{"compound": "tetragonal Ti4NbGa3(100) surface", "space_group": "I4/mmm", "system": "10.9 Å film", "method": "GGA-PBEsol", "density of states within about 0.2 eV of the Fermi energy [states/eV per atom]": 0.888}
{"compound": "Ca2CdO3", "system": "thin (001)-oriented layer, about 10 Å thick ({110} on the underlying cubic axes)", "method": "HSE", "ionisation energy [eV]": 4.16}
{"compound": "orthorhombic AgBi3O4Br2", "space_group": "Amm2", "method": "r2SCAN+rVV10", "calculated largest gap near EF [eV]": 2.132, "calculated energy separation between the highest filled and lowest empty states [eV]": 2.132}
{"compound": "rhombohedral InGa3Se3S", "space_group": "R3m", "method": "HSE12s", "calculated largest gap near EF [eV]": 1.741, "calculated energy separation between the highest filled and lowest empty states [eV]": 1.741}
{"compound": "cubic LaNiBi", "space_group": "F-43m", "system": "neutral native nickel interstitial, 24-atom cell, from the pure elements", "method": "HSE", "remark": "doubtful: it includes the strain energy of another functional's geometry", "formation energy [eV]": 1.40}
{"compound": "CdZn3S3Te", "space_group": "P3m1", "system": "In substituting for Cd (next to 1 S and 3 Te), 1 in 6", "method": "r2SCAN+SOC", "remark": "doubtful: it includes the strain energy of another functional's geometry", "ΔE_sub [eV]": 0.99}
{"compound": "monoclinic Cd3SeTe2(010) surface", "space_group": "Cc", "system": "6.7 Å film", "method": "HSE", "ionisation energy [eV]": 5.78}
{"compound": "A15 W3Si", "system": "neutral silicon monovacancy, 32-atom cell, Si-rich", "method": "r2SCAN+D3(BJ)+SOC", "formation energy [eV]": 3.16}
{"compound": "monoclinic Sc5ZrP6", "space_group": "C2/m", "method": "r²SCAN", "volume [Å3/atom]": 18.7}
{"compound": "trigonal SrNi2F6", "space_group": "P-31m", "system": "iron replacing nickel, 1 in 6", "method": "HSE12s", "remark": "doubtful", "calculated largest gap near EF [eV]": 4.377}
{"compound": "Sn2NiF6", "space_group": "P-3", "system": "sheet, 1 layer", "method": "TASK", "ionisation energy [eV]": 6.75}
{"compound": "tetragonal Ta4FeZn(101) surface", "space_group": "P4/mcc", "system": "7.8 Å film", "method": "HSE12", "remark": "doubtful: it includes the strain energy of another functional's geometry", "surface energy [J/m2]": 2.73}
{"compound": "PbO", "space_group": "P63mc", "system": "sheet, 4 layers", "method": "HISS", "me* [m_0]": 0.57}
{"compound": "hexagonal HfZrAsP", "space_group": "P-6m2", "method": "r²SCAN", "volume [Å3/atom]": 19.1}
{"compound": "MnFe5Ni6", "space_group": "C2/m", "method": "PET-OMat-S (machine-learned potential)", "formation energy per atom [eV atom⁻¹]": -0.05}
{"compound": "tetragonal Ba2Ag3In4Ga", "space_group": "P-4m2", "system": "neutral silver monovacancy (4-fold site), 30-atom cell, from the pure elements", "method": "r²SCAN", "formation energy [eV]": 0.55}
{"compound": "monoclinic MgTaVO6", "space_group": "Cm", "method": "PET-OMAD-S (machine-learned potential)", "volume [Å3/atom]": 11.6}
{"compound": "tetragonal Nb2S(100) surface", "space_group": "P4/nmm", "system": "6.7 Å film", "method": "r²SCAN", "average distance from each atom to its closest neighbor [Å]": 2.516, "distance between the top and bottom atomic planes of the slab [Å]": 5.152, "smallest interatomic separation [Å]": 2.446}
{"compound": "orthorhombic ZrGaAl", "space_group": "Pnma", "method": "r²SCAN", "density of states within about 0.4 eV of the Fermi energy [states/eV per atom]": 0.267}
{"compound": "monoclinic Ga5Al3P5As3", "space_group": "Pm", "system": "oxygen replacing phosphorus (site 5 of 5), 1 in 10", "method": "HSE", "calculated largest gap near EF [eV]": 0.359, "calculated energy separation between the highest filled and lowest empty states [eV]": 0.359, "total spin moment per cell [Bohr magnetons]": 1, "largest atomic spin magnetic moment [Bohr magnetons]": 0.268}
{"compound": "trigonal Ti2V5W5", "space_group": "P3m1", "system": "manganese replacing vanadium (next to 2 Ti, 3 V and 9 W), 1 in 15", "method": "SevenNet-l3i5 (machine-learned potential)", "ΔE_sub [eV]": -0.10}
{"compound": "Fe5Pt6Ni", "space_group": "Cmmm", "system": "neutral Fe-on-Pt antisite (next to 6 Fe, 2 Ni and 4 Pt), 36-atom cell, from the pure elements", "method": "HSE", "remark": "doubtful: it includes the strain energy of another functional's geometry", "formation energy [eV]": 0.54}
{"compound": "tetragonal Ti2Mn2VNiAl2", "space_group": "P-4m2", "method": "r²SCAN", "volume [Å3/atom]": 14.1}
{"compound": "monoclinic Nb2IrSi2", "space_group": "C2/m", "method": "HSE", "density of states within about 0.4 eV of the Fermi energy [states/eV per atom]": 0.327}
{"compound": "Ba2AgSi", "system": "thin (11-20)-oriented layer, about 9 Å thick (on the ordered crystal's own axes), with Cu for the outermost Ag", "method": "r²SCAN", "remark": "doubtful: the cells may be in different spin or electronic states, so their differences needn't come from the stated change", "ionisation energy [eV]": 2.45}
{"compound": "Zr10Ga6C", "space_group": "P-31m", "system": "neutral Zr vacancy (site 1 of 3), 34-atom cell", "method": "GGA-PBEsol", "density of states within about 0.4 eV of the Fermi energy [states/eV per atom]": 0.889}
{"compound": "tetragonal Au14ZnIn", "space_group": "P4/mmm", "system": "silver replacing gold (site 2 of 5), 1 in 28", "method": "optB88-vdW", "remark": "doubtful: it includes the strain energy of another functional's geometry", "ΔE_sub [eV]": -0.18}
{"compound": "monoclinic GeSb2SeTe3", "space_group": "Pm", "method": "MACE-MPA-0 (machine-learned potential)", "remark": "doubtful: it includes the strain energy of another functional's geometry", "formation energy per atom [eV atom⁻¹]": -0.16}
{"compound": "trigonal Rh2Au3Zn4(0001) surface", "space_group": "P-3m1", "system": "8.2 Å film", "method": "GGA-PBEsol", "surface energy [J/m2]": 1.28}
{"compound": "wurtzite indium monophosphide", "space_group": "P6_3mc", "system": "silver replacing indium, 1 in 24", "method": "GGA-PBEsol", "calculated largest gap near EF [eV]": 0.535, "calculated energy separation between the highest filled and lowest empty states [eV]": 0.000, "experiment": "InP (P63mc): band gap 1.42 eV (nanostructure, 300 K, photoluminescence)"}
{"compound": "orthorhombic Y4AsSb3", "space_group": "Cmmm", "system": "tin replacing arsenic, 1 in 4", "method": "r²SCAN", "ΔE_sub [eV]": 2.24}
{"compound": "monoclinic Hg2Zn3SeS3Te", "space_group": "Pm", "method": "OFR2", "remark": "doubtful: it includes the strain energy of another functional's geometry", "formation energy per atom [eV atom⁻¹]": -0.48}